Computed values

According to r2SCAN+U, brannerite-type cobalt metavanadate has a volume of 11 Å³ per atom. As measured, CoV2O6 (C2) has a volume of 11.12 Å³/atom (diffraction).
According to PBE, lead fluoroberyllate in P3221 has a volume of 17 Å³ per atom. As measured, PbBeF4 (Pnma) has a volume of 12.91 Å³/atom (diffraction).
According to PBE, strontium metatantalate in Pbam has a volume of 14 Å³ per atom. Experiment gives SrTa2O6 (Pnma) a volume of 13.12 Å³/atom (diffraction).
According to PBE, potassium pyrosulfate in P1 has a volume of 18 Å³ per atom. Experimentally, K2S2O7 (C2/c) has a volume of 14.95 Å³/atom (diffraction).
According to r²SCAN, Sr4FeRuO8 in P4/mmm has a volume of 13 Å³ per atom.
According to r2SCAN+rVV10, Li2CaTa2O7 in I4/mmm has a volume of 12 Å³ per atom.
At the PBE level, MnCo2B in Pnma shows a volume of 10 Å³ per atom.
At the r²SCAN level, CuNI in C2/m shows a volume of 29 Å³ per atom.
At the r²SCAN level, Al2SiO5 in C2/c shows a volume of 8 Å³ per atom. In the lab, Al2SiO5 (P-1) shows a volume of 9.17 Å³/atom (298 K, diffraction).
According to r²SCAN, MnAg7O2 in C2/m has a volume of 15 Å³ per atom.
At the r²SCAN level, SrCd2As2 in I4/mmm shows a volume of 25 Å³ per atom.
According to r²SCAN, IrAsTe in P213 has a volume of 20 Å³ per atom.
At the r2SCAN+U level, TiVO4 in Cmmm shows a volume of 10 Å³ per atom.
At the r2SCAN+D4 level, (NH2S2Cl)2(S2Cl2)(Cl2)2 in C2 shows a volume of 22 Å³ per atom.
According to r²SCAN, NaLi2Zn3P3 in R3m has a volume of 16 Å³ per atom.
According to HSE06, rubidium lithium molybdate in Cc has a volume of 19 Å³ per atom.
At the r2SCAN+rVV10 level, Nd2SiSe in I41/amd shows a volume of 27 Å³ per atom.
According to PBE, VP2O7 in P21 has a volume of 13 Å³ per atom. Experiment gives it a volume of 12.38 Å³/atom (diffraction).
According to r²SCAN, Y12Ni5Si2 in Imm2 has a volume of 24 Å³ per atom.
At the r²SCAN level, Li2ZnS2 in R3m (no spin) shows a volume of 17 Å³ per atom.
According to r²SCAN, PO2Cl3 in P21 has a volume of 26 Å³ per atom.
At the r2SCAN+rVV10 level, Pb5Bi2O8 in I4/mmm shows a volume of 19 Å³ per atom.
At the PBE level, ZrTiO4 in I-4m2 shows a volume of 13 Å³ per atom.
At the rev-vdW-DF2 level, RbAuS in Cmcm shows a volume of 30 Å³ per atom. In the lab, it shows a volume of 29.63 Å³/atom (diffraction).
At the PBE level, BaBeSbH in P3m1 shows a volume of 21 Å³ per atom.
According to r2SCAN+rVV10, Cs2AgAuBr6 in I4/mmm has a volume of 33 Å³ per atom.
According to r2SCAN+rVV10, Rb2NaInBr6 in Fm-3m has a volume of 33 Å³ per atom.
At the r2SCAN+rVV10 level, RbGd3O4F2 in P21/m shows a volume of 16 Å³ per atom.
According to HSEsol, LiAcSiS4 in Ama2 has a volume of 23 Å³ per atom.
At the r²SCAN level, ScAlC in Cmcm shows a volume of 14 Å³ per atom.
According to PBE, Li8Ga3 in R-3m has a volume of 16 Å³ per atom.
At the r²SCAN level, LaBe2H7 in R-3 shows a volume of 9 Å³ per atom.